With GGA-PBEsol, we obtain for rock-salt cesium chloride (space group Fm-3m, cubic) a Poisson's ratio (Hill average) of 0.303, a longitudinal speed of sound in a polycrystal of 2.643 km/s, a transverse speed of sound in a polycrystal of 1.404 km/s and an elastic Debye temperature of 135.4 K. In the lab, CsCl (CsCl type, Pm-3m) shows a longitudinal speed of sound of 2.809 km/s (298 K, Hill average from single-crystal constants, ultrasonic pulse) and a transverse speed of sound of 1.586 km/s (298 K, Hill average from single-crystal constants, ultrasonic pulse). In the lab, CsCl (Pm-3m) shows a Debye temperature of 180 K (calorimetric, approximate high-temperature limit). In the lab, CsCl (cubic, Pm-3m) shows a Poisson's ratio of 0.27 (polycrystal, 293 K).
With LDA (VWN), we obtain for trigonal RuIr (space group P-3m1, trigonal) a density of states within about 0.2 eV of the Fermi level of 0.847 states/eV per atom and a mean Fermi velocity of 5.415 10⁵ m/s.
With GGA-PBEsol, we obtain for cubic ordered Ta0.5Nb0.5W (space group F-43m, cubic) (on the lattice of TaW2Mo) (remark: doubtful) an electrons' mean free path at 300 K of 13.98 nm.
With GGA-PBEsol, we obtain for tetragonal RuIrGeV (space group P4mm, tetragonal) an elastic Debye temperature of 365.3 K.
Calculations on zinc-blende beryllium telluride with GGA-PBEsol (remark: without LO-TO splitting) yield a highest zone-center phonon of 472 cm-1. In experiments on BeTe (F-43m), the highest zone-centre phonon is 461 cm⁻¹ (film, Raman scattering).
With GGA-PBEsol, we obtain for wurtzite aluminum nitride (space group P6_3mc, hexagonal) (at 4.5 GPa) a change in volume of -2.117 %.
With PET-OMAD-S (machine-learned potential), we obtain for diamond-cubic germanium (space group Fd-3m, cubic) (remark: without LO-TO splitting) a highest zone-center phonon of 284 cm-1. In the lab, it shows a highest zone-centre phonon of 300.7 cm⁻¹ (diamond, single crystal, 298 K, Raman scattering).
With GFN1-xTB (tight binding), we obtain for rock-salt lead telluride (at 2 GPa) a volume of 29.6 Å³/atom. When PbTe (Fm-3m) at ambient pressure is measured, the volume is 33.60 Å³/atom (diffraction).
With DFT-LDA, we obtain for cubic rubidium (Rb) (space group Im-3m, cubic) (at 6 GPa) a density of states within about 0.2 eV of the Fermi level of 0.925 states/eV per atom, a mean Fermi velocity of 5.481 10⁵ m/s, a shear modulus (Hill average) of 3.22 GPa, a Young's modulus (Hill average) of 9.17 GPa, an elastic constant C11 of 20.83 GPa and an elastic constant C12 of 19.12 GPa. In experiments on Rb (bcc (A2), Im-3m) at ambient pressure, the shear modulus is 0.912 GPa. In experiments on Rb (bcc, Im-3m) at ambient pressure, the Young's modulus is 2.35 GPa and the C11 is 3 GPa (298 K). In experiments on Rb (cubic, Im-3m) at ambient pressure, the C12 is 2.5 GPa (single crystal, 170 K).
Calculations on tetragonal germanium dioxide (+1.5% biaxial strain in the (001) plane) with GGA-PBEsol yield an elastic constant C33 of 541.0 GPa, an elastic constant C44 of 132.3 GPa, an energy relative to the unstrained cell of 4.220 meV/atom, a mean in-plane stress, positive in tension of 4.899 GPa, a Poisson's ratio (Hill average) of 0.238 and a longitudinal speed of sound in a polycrystal of 7.804 km/s. In the lab, unstrained GeO2 (P42/mnm) shows a C44 of 161.5 GPa (single crystal, ultrasonics). In the lab, unstrained GeO2 (rutile structure, P42/mnm) shows a C33 of 599.4 GPa (298 K). In the lab, unstrained GeO2 (rutile, P42/mnm) shows a longitudinal speed of sound of 8.56 km/s (293 K, Hill average of single-crystal elastic constants, ultrasonic pulse). In the lab, unstrained GeO2 (tetragonal, P42/mnm) shows a Poisson's ratio of 0.26 (isotropic average).
Calculations on trigonal HfZrCN (space group P3m1, trigonal) with GGA-PBEsol yield a lowest optical phonon at the zone centre (negative if imaginary) of 163.9 cm⁻¹, a resistivity from phonons at 300 K (in the basal plane) of 35.04 μΩ cm, a resistivity from phonons at 300 K (along c) of 17.85 μΩ cm, an electron-phonon coupling constant λ of 0.513 and an electrons' mean free path at 300 K of 5.972 nm.
With DFT-LDA, we obtain for tetragonal HfF2 (space group I4/mmm, tetragonal) a density of states within about 0.2 eV of the Fermi level of 0.554 states/eV per atom, a mean Fermi velocity of 3.675 10⁵ m/s, a Drude plasma energy (mean over directions) of 4.426 eV, a Drude plasma energy (in the basal plane) of 3.092 eV, a Drude plasma energy (along c) of 6.295 eV and a resistivity times mean free path, ρλ (mean over directions) of 10.76 10⁻¹⁶ Ω m².
With WC, we obtain for B3 zinc oxide (at 10 GPa) an electron effective mass of 0.13 m_e. Experiment gives ZnO (wurtzite, P63mc) at ambient pressure an electron mass of 0.28 m_e (isotropic).
With GGA-PBEsol, we obtain for 2H-SiC (space group P63mc) (+2.4% uniaxial strain along [0001]) a volume of 10.6 Å³/atom. In experiments on unstrained SiC (P63mc), the volume is 10.34 Å³/atom (diffraction).
With GGA-PBEsol, we obtain for B1 hafnium nitride (-0.8% uniaxial strain along [110]) a resistivity at 300 K of 11.0 μΩ cm. In experiments on unstrained HfN (rock-salt, Fm-3m), the resistivity is 33 μΩ cm (bulk, approximate).
Calculations on hcp technetium (space group P6_3/mmc, hexagonal) with WC yield a density of states within about 0.2 eV of the Fermi level of 0.973 states/eV per atom, a mean Fermi velocity of 5.181 10⁵ m/s, a Drude plasma energy (mean over directions) of 8.331 eV, a Drude plasma energy (in the basal plane) of 7.736 eV, a Drude plasma energy (along c) of 9.410 eV and a resistivity times mean free path, ρλ (mean over directions) of 4.784 10⁻¹⁶ Ω m².